Computed values

Formula, Symmetry, System, Functional, Volume [Å³ per atom], experimental value
AlB2-type B2Zr, -, -1% uniaxial strain along [0001], r2SCAN meta-GGA, 10.2, unstrained B2Zr (P6/mmm): volume = 10.18 Å³/atom (diffraction)
Ni2Si2Zr, I4/mmm, -1% biaxial strain in the (001) plane, DFT (PBEsol), 13.3, unstrained Ni2Si2Zr (I4/mmm): volume = 13.61 Å³/atom (diffraction)